Computed values

BaPdH3 (I4/mcm) was studied in r²SCAN, where its volume equals 13.2 Å^3/atom. Within r2SCAN+rVV10, lithium fluoride (I4_1md) is found to have a volume of 12.7 Å^3/atom. In the lab, LiF (Fm-3m) shows a volume of 8.17 Å³/atom (diffraction). AgCl4K3 (R3m) was studied in r²SCAN, where its volume equals 30.5 Å^3/atom. Within rev-vdW-DF2, Cd3Cl6Hf (C2/m) is found to have a volume of 26.6 Å^3/atom.